- YRh2Bi2 (space group Pmmn, No. 59), (010) slab, thickness t = 4.7 Å: r2SCAN meta-GGA (remark: doubtful) density of states within about 0.2 eV of the Fermi level 0.586 states/eV per atom
- Ca6NiRhCu2 (space group Pm, No. 6): MS-PBEl (remark: doubtful: it includes the strain energy of another functional's geometry) energy of mixing from Ca3RhCu and Ca3NiCu in the P21/m structure 1.303 meV/atom
- Ba2HgPSb (space group P-1, No. 2): HSE06 hybrid DFT theoretical widest gap near the Fermi level 0.771 eV, theoretical gap between filled and empty levels 0.771 eV
- Fe5Al2 (space group R-3m): r2SCAN meta-GGA density of states within about 0.4 eV of the Fermi level 0.567 states/eV per atom, spin polarisation near the Fermi level -35.15 %, largest spin moment on one atom 2.680 μB
- MgYPt2 (space group Fm-3m, No. 225): HSE06 hybrid DFT theoretical band gap 0.00 eV
- BiGaTeO6 (space group P312, No. 149): DFT-LDA theoretical smallest direct gap 2.518 eV [measured: band gap 3.49 eV (298 K, UV-vis diffuse reflectance)]
- CdZn2S3 (space group R3m, No. 160), (11-20) slab, thickness t = 5.8 Å: r2SCAN meta-GGA electron affinity 3.56 eV
- TaIr (space group I41/amd, No. 141): r2SCAN+rVV10 energy of formation -0.57 eV per atom
- BaRh2In5 (space group Immm, No. 71), (010) slab, thickness t = 7.8 Å: HSE06 hybrid DFT theoretical band gap 0.00 eV
- Ca3SeC3 (space group P-6m2, No. 187), (11-20) slab, thickness t = 6.1 Å: DFT-LDA (remark: doubtful: it includes the strain energy of another functional's geometry) surface energy 1.08 J/m²
- CaFe2Ni3 (space group P6/mmm, No. 191), substitutional Hf impurity at the Ca site, 1 of 6 replaced: DFT (PBEsol) (remark: doubtful) net spin moment of the cell 40.24 μB
- Ga4TeSe3 (space group P21/m, No. 11), substitutional Sb impurity at the Te site, 1 of 4 replaced: r2SCAN+D3(BJ) lattice constant a 6.694 Å, lattice constant b 3.790 Å, lattice constant c 16.39 Å, mean distance from the doped site to its 3 nearest neighbours 2.637 Å, change in volume per atom -0.781 %
- SrCaO2 (space group P4/mmm, No. 123), (110) slab, thickness t = 7.4 Å: HSE06 hybrid DFT ionization potential 4.48 eV
- ZrMoSe3Te (space group P3m1, No. 156), substitutional As impurity at the Se site (site 2 of 3), 1 of 12 replaced: rVV10 substitution energy 1.17 eV
- Sr2NiCu3Si2 (space group P3m1, No. 156), neutral B interstitial, relative to the pure elements, supercell of 32 atoms: HSE06 hybrid DFT (remark: doubtful: it includes the strain energy of another functional's geometry) defect formation energy 1.46 eV
- Nb2O2F3 (space group C2/c, No. 15): SevenNet-0 (machine-learned potential) volume 13.7 Å³ per atom [measured: volume 12.79 Å³/atom (296 K, diffraction)]
- La5YSb6 (space group C2/m), neutral Sb interstitial, 36-atom cell: DFT (PBEsol) density of states within about 0.4 eV of the Fermi level 0.263 states/eV per atom
- Co4Ni (space group I4/m): DFT (PBEsol) transverse speed of sound in a polycrystal 3.521 km/s, elastic Debye temperature 535.9 K
- NiC2N2S2 (space group C2/m), Pt substituting for Ni, 1 in 4: r2SCAN+rVV10 theoretical widest gap near the Fermi level 1.015 eV, theoretical gap between filled and empty levels 1.015 eV [measured: undoped NiC2N2S2 (C2/m): band gap 2.5 eV (powder, diffuse reflectance)]
- K4BeAs2 (space group R-3m): HSE06 hybrid DFT theoretical widest gap near the Fermi level 1.567 eV, theoretical gap between filled and empty levels 1.567 eV
- Pt2Ag3 (space group P42/m): EAM (force field) elastic constant C44 67.03 GPa, Poisson's ratio (Hill average) 0.358, longitudinal speed of sound in a polycrystal 3.550 km/s, transverse speed of sound in a polycrystal 1.671 km/s, elastic Debye temperature 223.3 K
- Pd3CuGa2 (space group P4/mmm, No. 123): HSE06 hybrid DFT (remark: doubtful) density of states within about 0.2 eV of the Fermi level 0.284 states/eV per atom
- Ga2SbBi (space group I-42d, No. 122): DFT-LDA density of states within about 0.4 eV of the Fermi level 0.072 states/eV per atom
- Ni3Cu (space group C2/m, No. 12), (010) slab, thickness t = 6.2 Å: HISS (remark: doubtful: the run may have ended in a false, metastable or unconverged electronic or spin state) net moment 0.69 μB per atom